{"formula": "triclinic KNbO₃ (potassium metaniobate)", "sg": "P-1", "xc": "r2SCAN", "cell volume per atom [Å^3/atom]": 16.2, "experiment": "KNbO3 (P4mm): volume = 12.98 Å³/atom (diffraction)"}
{"formula": "orthorhombic BiAlO₄", "sg": "Cmmm", "xc": "r²SCAN+rVV10", "cell volume per atom [Å^3/atom]": 11.1}
{"formula": "hexagonal ordered In₀.₅Ga₀.₅Te₀.₅Se₀.₅", "sg": "P-6m2", "xc": "r²SCAN+rVV10", "cell volume per atom [Å^3/atom]": 30.0}
{"formula": "hexagonal AlTi₄N₃", "sg": "P6₃/mmc", "xc": "r2SCAN", "cell volume per atom [Å^3/atom]": 11.2, "experiment": "volume = 11.33 Å³/atom (diffraction)"}
{"formula": "GeSiO4", "sg": "I-4", "xc": "r2SCAN", "cell volume per atom [Å^3/atom]": 15.3}
{"formula": "tetragonal K₈PdTa₇O₂₃F", "sg": "P4mm", "xc": "r²SCANh", "cell volume per atom [Å^3/atom]": 12.6}
{"formula": "orthorhombic BeSiN₂ (beryllium silicon nitride)", "sg": "Pna2₁", "xc": "HSE06", "cell volume per atom [Å^3/atom]": 8.3}
{"formula": "monoclinic Hf₁₂Re₅Os₄Au₅", "sg": "C2/m", "xc": "r2SCAN", "cell volume per atom [Å^3/atom]": 18.2}
{"formula": "wurtz-stannite Ag₂CdSiS₄", "xc": "r2SCAN", "cell volume per atom [Å^3/atom]": 22.2}
{"formula": "K3SbTe3", "sg": "R3m", "xc": "HSE06+D3", "cell volume per atom [Å^3/atom]": 35.7, "experiment": "K3SbTe3 (P213): volume = 40.09 Å³/atom (diffraction)"}
{"formula": "tetragonal Ce₃O", "sg": "P4/nmm", "xc": "PBEsol", "cell volume per atom [Å^3/atom]": 20.2}
{"formula": "TiNi4Ga3", "sg": "R-3m", "xc": "r2SCAN", "cell volume per atom [Å^3/atom]": 12.2}
{"formula": "tetragonal LaGa₆", "sg": "P4/nbm", "xc": "r2SCAN", "cell volume per atom [Å^3/atom]": 20.3}
{"formula": "anhydrite II (anhydrous calcium sulfate)", "xc": "HSEsol", "cell volume per atom [Å^3/atom]": 12.5, "experiment": "volume = 12.72 Å³/atom (diffraction)"}
{"formula": "monoclinic Sn₃S₄", "sg": "P2₁", "xc": "r²SCAN+rVV10", "cell volume per atom [Å^3/atom]": 27.7}
{"formula": "orthorhombic ZrAs₂ (zirconium diarsenide)", "sg": "Pnma", "xc": "r2SCAN", "cell volume per atom [Å^3/atom]": 19.2, "experiment": "volume = 18.87 Å³/atom (diffraction)"}
{"formula": "monoclinic AgInSi₂O₆", "sg": "C2/c", "xc": "HSE06", "cell volume per atom [Å^3/atom]": 12.1}
{"formula": "tetragonal ScTiN₂", "sg": "P4/nmm", "xc": "r2SCAN", "cell volume per atom [Å^3/atom]": 10.4}
{"formula": "orthorhombic ordered IrTe₁.₅Se₁.₅", "sg": "Fdd2", "xc": "r²SCAN+rVV10", "cell volume per atom [Å^3/atom]": 23.0}
{"formula": "orthorhombic SrTeO₄ (strontium tellurate)", "sg": "Pbcn", "xc": "r2SCAN", "cell volume per atom [Å^3/atom]": 15.4, "experiment": "volume = 15.40 Å³/atom (295 K, diffraction)"}
{"formula": "KMn5Ge3", "sg": "I4/mmm", "xc": "r2SCAN", "cell volume per atom [Å^3/atom]": 18.3}
{"formula": "tetragonal LaInSb", "sg": "P4/nmm", "xc": "PBEsol", "cell volume per atom [Å^3/atom]": 31.2}
{"formula": "orthorhombic TiBr₃ (titanium(III) bromide)", "sg": "Fddd", "xc": "rev-vdW-DF2", "cell volume per atom [Å^3/atom]": 26.7, "experiment": "TiBr3 (R-3): volume = 28.21 Å³/atom (diffraction)"}
{"formula": "Ti3Pt7Au4", "sg": "Cmmm", "xc": "r2SCAN", "cell volume per atom [Å^3/atom]": 15.8}
{"formula": "Cs4SnF3", "sg": "I-43m", "xc": "r2SCAN", "cell volume per atom [Å^3/atom]": 32.8}
{"formula": "monoclinic Li₃Y₄AgSe₂S₆", "sg": "C2/m", "xc": "r2SCAN", "cell volume per atom [Å^3/atom]": 21.5}
{"formula": "orthorhombic Y₄N₂Te₃", "sg": "Pnma", "xc": "r2SCAN", "cell volume per atom [Å^3/atom]": 25.6}
{"formula": "hexagonal LaTa₃W₃MoSe₁₄", "sg": "P-6", "xc": "r²SCAN+rVV10", "cell volume per atom [Å^3/atom]": 23.4}
{"formula": "hexagonal Na₃As (trisodium arsenide)", "sg": "P6₃/m", "xc": "HSE06", "cell volume per atom [Å^3/atom]": 30.4, "experiment": "Na3As (P63/mmc): volume = 25.17 Å³/atom (diffraction)"}
{"formula": "tetragonal Rb₃Ba₄Ca₈Si₅As₂", "sg": "P4/mmm", "xc": "r²SCAN+rVV10", "cell volume per atom [Å^3/atom]": 35.2}
{"formula": "Fe3Ga2", "sg": "C2/m", "xc": "r2SCAN", "cell volume per atom [Å^3/atom]": 12.7}
{"formula": "monoclinic ordered Hg₀.₅Zn₀.₅Te₀.₂₅Se₀.₇₅", "sg": "C2", "xc": "r²SCAN+rVV10", "cell volume per atom [Å^3/atom]": 26.8}